{"formula": "MgGaAs", "sg": "C2", "xc": "PET-OMAD-S (machine-learned potential)", "volume per atom [Å³ per atom]": 22.4}
{"formula": "Co₈Pt₃", "sg": "C2/m", "xc": "EAM (force field)", "volume per atom [Å³ per atom]": 12.0}
{"formula": "NbSnTe₂SSe", "sg": "Pm", "xc": "r²SCAN+D3(BJ)", "volume per atom [Å³ per atom]": 27.4}
{"formula": "Ag₃TaSSe₃", "sg": "R3m", "xc": "BEEF-vdW", "volume per atom [Å³ per atom]": 31.2}
{"formula": "L12 CrPt₃", "xc": "SevenNet-l3i5 (machine-learned potential)", "volume per atom [Å³ per atom]": 15.1, "measured": "volume = 14.52 Å³/atom (diffraction)"}
{"formula": "KMg₂Cd₂As₃", "sg": "R3̄m", "xc": "DFT (r2SCAN)", "volume per atom [Å³ per atom]": 25.7}
{"formula": "ScZnSn", "sg": "Pnma", "xc": "PET-MAD-S 1.6 (machine-learned potential)", "volume per atom [Å³ per atom]": 20.1}
{"formula": "Lu₃CuO₆", "sg": "P1̄", "xc": "MACE-MPA-0+D3(BJ) (machine-learned potential)", "volume per atom [Å³ per atom]": 12.1}
{"formula": "LaAuCuPt", "sg": "Cmc2₁", "xc": "PET-MAD-S 1.6 (machine-learned potential)", "volume per atom [Å³ per atom]": 20.1}
{"formula": "ScIn3AlN5", "sg": "Imm2", "xc": "MACE-MPA-0 (machine-learned potential)", "volume per atom [Å³ per atom]": 14.5}
{"formula": "Tl₂HfCl₄IBr", "sg": "Cm", "xc": "DFT (PBEsol)", "volume per atom [Å³ per atom]": 30.2}
{"formula": "ZnAl2SiAs4", "sg": "I-42m", "xc": "hybrid DFT (HSE06)", "volume per atom [Å³ per atom]": 22.3}
{"formula": "Co₃PtPd₂", "sg": "C2/m", "xc": "MACE-MPA-0 (machine-learned potential)", "volume per atom [Å³ per atom]": 13.5}
{"formula": "α-elemental boron", "xc": "DFT (r2SCAN)", "volume per atom [Å³ per atom]": 7.2, "measured": "volume = 7.32 Å³/atom (diffraction)"}
{"formula": "CsHgBrICl", "sg": "P2₁/m", "xc": "DFT (r2SCAN)", "volume per atom [Å³ per atom]": 42.9}
{"formula": "GeSi₂", "sg": "I4₁/amd", "xc": "hybrid DFT (HSE06)", "volume per atom [Å³ per atom]": 20.9}